Within vdW-DF3-opt2, La2SbI2 [P-3m1, No. 164] is found to have a volume of 39 Å³ per atom. Within our DFT code (PBEsol), GaN: the GaN(10−10) surface with 1 Ga and 4 H added, structure 3e9cea is found to have an energy from the start of -2.04 eV. Si: the Si(001) surface with 3 Ge and 2 H added, and 1 Si removed, structure 57e1c3 was studied in our DFT code (PBEsol), where its energy from the start equals 0.68 eV. Within HSE (33% exact exchange) with PBEsol spin-orbit shift, 10^19.87 cm⁻³ P-doped ZnTe from growth at 1000 °C and anion share 0.2 is found to have an acceptor level of 0.0447 eV. K3W2Co4As6 [C2/m, No. 12] was studied in DFT-r2SCAN, where its density equals 6.29 g/cm³, its energy above competing phases equals 52 meV/atom, its cohesive energy equals 3.94 eV/atom and its states at Fermi level equals 0.26 per eV per atom. An interstitial H atom in NdTb2Ni2 [C2/m, No. 12] was studied in DFT-r2SCAN (remark: 4f moments left out), where its binding energy of one added H atom equals 0.95 eV, its volume that one added H atom takes up equals 1.8 Å³ and its change of the cell's net moment with one H atom added equals 0.00 μB. BaSn2IF5 [Pmma, No. 51] was studied in DFT-HSE06, where its calculated least direct gap equals 3.32 eV. Within DFT-HSE06, CaSn2N2 [P-3m1, No. 164] is found to have a calculated band gap of 1.9 eV. Ca in 800 nm of Ga14In22N36, doped to 4e17 cm⁻³ was studied in VASP (PBE+U), where its level above the valence edge equals 0.4379 eV, its log10 of the SRH lifetime equals -9.30 s, its open-circuit voltage equals 0.914 V, its solar efficiency equals 5.79 % and its log10 of the dark current equals -15.5 A/cm². the Pb3TiO6(10-14) surface [R3, No. 146] was studied in r2SCAN+rVV10, where its semilocal ionisation energy equals 6.24 eV and its semilocal electron affinity equals 4.54 eV. CaPtF6 [R-3, No. 148] was studied in r2SCAN+rVV10, where its volume equals 14 Å³ per atom. Experimentally, it has a volume of 14.64 Å³/atom (diffraction). Gd2Cu3Sn6 [I4mm, No. 107] was studied in DFT-r2SCAN (remark: the magnetic order is undecided), where its net magnetic moment equals 0.0 μB per atom. Cd-doped InP (1.1×10¹⁵ cm⁻³) under +0.6% strain was studied in effective-mass theory with HSE06 parameters and dopant level (remark: the next with an even envelope), where its splitting to the next level equals 29.0 meV. Within VASP (PBEsol with hybrid band edges), sodium-doped SnS with a dopant concentration of 10^18 cm⁻³, annealed at 250 °C after growth at 300 °C, an anion share of 1 and a hydrogen partial pressure of 10^−2 bar (remark: hydrogen from H2 or its compound with the anion, whichever gives it the lower chemical potential; an upper limit) is found to have a log10 of the compensating charge per cm³ of 12. Within our DFT code (r2SCAN), Si:Ga (N_Ga = 10^18.5 cm⁻³, T_growth = 1100 °C) is found to have a log10 of the holes per cm³ of 18.38, a log10 of the solubility per cm³ of 20.39 and a supersaturation of -0.747 eV. Ba4ZnN3F [I4mm, No. 107] was studied in DFT-HSE06, where its calculated least direct gap equals 0.99 eV. the BaNi2B2(103) surface [I4/mmm, No. 139] (ISPIN = 1) was studied in DFT-r2SCAN, where its surface energy equals 1.1 J/m². Ba2(O2)Cl2 [C2/m, No. 12] was studied in TASK, where its calculated excess of the least direct gap over the band gap in TASK equals 0.00 eV. InAlS3 [Cmc21, No. 36] was studied in PBE0, where its band gap by PBE0 equals 3.73 eV. Within DFT-r2SCAN, SrBeS2 [I-42d, No. 122] is found to have a shear modulus of 27 GPa and a Young's modulus of 70 GPa. Zr3TlH5 [P4/nmm] (no spin) was studied in r2SCAN+rVV10, where its formation energy equals -0.5 eV per atom. 40% GaSb-alloyed GaAs:Be (N_Be = 10^18.85 cm⁻³, T_growth = 500 °C, anion share = 0.5) was studied in HSE (33% exact exchange) defect energies in mass action, where its log10 of the holes per cm³ equals 18.85 and its supersaturation equals -0.165 eV. LiAlGeO4 [Imma, No. 74] was studied in DFT-r2SCAN, where its bulk modulus equals 164 GPa. Within optB86b-vdW, PbO2 [P-3m1, No. 164] is found to have a volume of 15 Å³ per atom. Experimentally, PbO2 (P42/mnm) has a volume of 13.88 Å³/atom (diffraction).